| compound | space group | system | lab value | theory | result |
|---|---|---|---|---|---|
| tetragonal AlRb$_{3}$F$_{6}$ | I4/m, tetragonal | neutral Rb vacancy (8-fold site), 30-atom cell | - | PBEsol | mean outward shift of the defect site's first shell of neighbours 0.224 Å; largest shift of a host atom 0.760 Å |
| AgBi2S3Cl | P21/m | - | a = 7.765, b = 3.999, c = 10.829 Å (X-ray diffraction, on the paper's own axes) | PBEsol | lattice constant a 7.643 Å; lattice constant b 3.968 Å; lattice constant c 10.69 Å; density 6.918 g/cm³; mean distance to the nearest neighbour 2.689 Å; β of the conventional cell 103.2 ° |
| Co3Zn | P-6m2 | - | - | PBEsol | density of states within about 0.2 eV of the Fermi level 0.970 states/eV per atom; mean Fermi velocity 2.589 10⁵ m/s; spin polarisation near the Fermi level -49.91 %; largest spin moment on one atom 1.571 μB |
| orthorhombic Ag$_{2}$BaGe$_{2}$ | Fmmm, orthorhombic | - | Ag2BaGe2 (I4/mmm): volume 22.42 Å³/atom (diffraction) | r2SCAN | volume 23 Å³/atom |